Within GGA-PBEsol, MgY2S3 (magnesium yttrium sulfide) [#164] is found to have a volume of 20 Å³/atom.

ScZr4TaSi4 (scandium zirconium tantalum silicide) [#83] was studied in PET-OMat-S (machine-learned potential), where its volume equals 18 Å³/atom.

Ba2SrV2O8 (barium strontium vanadium oxide) [#166] was studied in PET-MAD-S 1.6 (machine-learned potential), where its volume equals 15 Å³/atom.

Measurements on InN (P63mc) find a volume of 15.39 Å³/atom (diffraction). Within r2SCAN meta-GGA, InN (indium nitride) [#187] is found to have a volume of 13 Å³/atom.